formula & symmetry & system & method & remark & result & measured \\
\hline
La7Pd3 & P63mc & - & LDA & - & DOS near EF (about ±0.4 eV) 1.256 states/eV per atom & - \\
InGaPAs & R3m, No. 160 & - & r²SCAN+D3(BJ) & - & computed minimum direct band gap 0.790 eV & - \\
Sn2CGe & P-4m2 & at 2 GPa & PET-OMat-S (machine-learned potential) & - & lowest optical-branch frequency at the BZ center (negative for an imaginary mode) 77.61 1/cm & - \\
NbBi & I4_1md, No. 109 & +1.6% (001) biaxial strain & PW91 & - & strain energy Es 6.913 meV atom⁻¹; ⟨σ∥⟩ (tension positive) 3.010 GPa & - \\
alpha-Sn & Fd-3m & - & PBE & - & Poisson's ratio (Hill) 0.260; Vickers hardness predicted by an empirical model 3.101 GPa; longitudinal wave speed cL in a polycrystal 3.435 km s⁻¹; transverse sound velocity vt of the polycrystalline aggregate 1.958 km s⁻¹; Debye temperature from elastic constants 194.8 K & Debye temperature = 210 K (gray, calorimetric, low-temperature limit); Sn (I41/amd): Poisson's ratio = 0.36, Vickers hardness = 0.05 GPa, longitudinal speed of sound = 3.32 km/s (298 K), transverse speed of sound = 1670 m/s (298 K, rolled) \\
TaSi2C2Sn & P3m1 & - & rVV10 & - & D_calc 7.145 g/cc; mean NN distance 2.085 Å; cell parameter a 3.115 Å; c-axis lattice parameter 10.51 Å; average distance from the Ta site to its first coordination shell 2.678 Å & - \\
MgZn3O4 & Amm2 & -3.6% biaxial strain in the (010) plane & rigid-ion Morse (force field) & - & volume per atom 12 Å^3/atom & - \\
GaAlO3 & R-3, No. 148 & - & RPBE & - & volume per atom 10 Å^3/atom & - \\
ordered TiSi0.5Ge0.5 & Pmmm, No. 47 & -1.5% (001) biaxial strain & PET-MAD-S 1.6 (machine-learned potential) & - & volume per atom 15 Å^3/atom & - \\
ordered Ga0.5Al0.5P & P-4m2, No. 115 & under biaxial strain of +1.5% in the (001) plane, other dimensions fixed & GFN1-xTB (tight binding) & - & lowest optical-branch frequency at the BZ center (negative for an imaginary mode) 83.66 1/cm & - \\
SiGe & Pmma & +2.4% biaxial strain in the (100) plane, other dimensions held & PBE & - & lowest optical-branch frequency at the BZ center (negative for an imaginary mode) 104.1 1/cm & - \\
B11 TiAg & P4/nmm & at 6 GPa & vdW-DF2 & doubtful & DOS near EF (about ±0.2 eV) 0.544 states/eV per atom; Fermi velocity averaged over the Fermi surface 3.289 10⁵ m/s & - \\
Cs2LiSbI6 & Fm-3m, No. 225 & +1.5% (001) biaxial strain & PBEsol & - & D_calc 4.597 g/cc; mean NN distance 3.184 Å; shortest Li nearest-neighbour distance 2.856 Å; maximum distance from Li to its first-shell neighbors 2.983 Å; εzz (z normal to the (001) plane) -1.004 % & - \\
B2 TiCu & Pm-3m, No. 221 & - & vdW-DF-cx & - & Fermi velocity averaged over the Fermi surface 2.867 10⁵ m/s; largest local spin magnetic moment μ_spin 0.637 μB & - \\
Sc2GaAlO6 & Cm, No. 8 & under 7.5 GPa & PBE & - & maximum distance from Sc to its first-shell neighbors 2.292 Å; volume change -5.525 % & - \\
SnGeTi2O8 & Pmmm, No. 47 & +1.6% [001] uniaxial strain, lateral dimensions fixed & PBE & - & CBM effective mass 0.47 m_0 & - \\
Ni5Au7AgIn3 & Amm2 & - & MACE-MPA-0 (machine-learned potential) & - & B0 115 GPa & - \\
Ge2CO6 & C2, No. 5 & - & PBEsol & - & cell parameter a 7.688 Å; lattice parameter b 4.941 Å; c-axis lattice parameter 5.276 Å; D_calc 4.197 g/cc; mean NN distance 1.547 Å; β (conventional cell) 90.23 degrees & - \\
BaTiO3 (barium metatitanate) & Pm-3m, No. 221 & cell parameters taken from SrTiO3 & PBE & - & lowest optical-branch frequency at the BZ center (negative for an imaginary mode) -73.75 1/cm & - \\
Mn6RuPd & P-6m2, No. 187 & - & MACE-MPA-0 (machine-learned potential) & - & elastic constant C44 57.01 GPa & - \\
Ba2FeTaO6 (barium iron tantalate) & P4/mmm, No. 123 & under 9 GPa & PBEsol & - & volume per atom 12 Å^3/atom & - \\
PtNi4Si5 & P4/mmm, No. 123 & - & MACE-MPA-0 (machine-learned potential) & - & lowest optical-branch frequency at the BZ center (negative for an imaginary mode) -58.10 1/cm & - \\
ErP & Fm-3m & - & WC & not the ground state & computed E_gap 0.0 eV & - \\
ScB3N4 & Imm2, No. 44 & under 3 GPa & GFN1-xTB (tight binding) & doubtful: it relaxed to a cell whose proportions differ from the given one's by over 8% & volume per atom 8 Å^3/atom & - \\
Ge2As2Te5 & P-3m1, No. 164 & under biaxial strain of +2.4% in the (0001) plane, other dimensions fixed & PBE & - & computed minimum direct band gap 0.390 eV & - \\
InAl3P2As2 & Pmm2 & -1.5% biaxial strain in the (010) plane & PBEsol & - & CBM effective mass 0.29 m_0 & - \\
CoAg & P4/mmm, No. 123 & cell parameters taken from CoPt & SCAN & - & net spin moment 0.9 μB/atom & - \\
MgCd2ZnTe4 & Pmmm & at 3 GPa & r2SCAN & - & computed E_gap 0.0 eV & - \\
GeSSe & P3m1, No. 156 & - & PBE+D3(BJ) & without LO-TO splitting & highest-frequency Γ mode without LO–TO splitting 352 1/cm & - \\
brookite titanium(IV) oxide & Pbca, No. 61 & - & vdW-DF-C09 & - & harmonic mean of the directional hole effective masses 1.479 m_0 & TiO2 (anatase, I41/amd): hole mass = 0.8 m_e \\
RuNi2Ga & Fm-3m, No. 225 & - & PET-OMat-S (machine-learned potential) & - & volume per atom 12 Å^3/atom & - \\
PtNi6 & R-3m & no spin & PBE & - & cell parameter a 2.584 Å; c-axis lattice parameter 42.70 Å; D_calc 11.04 g/cc; mean NN distance 2.481 Å & - \\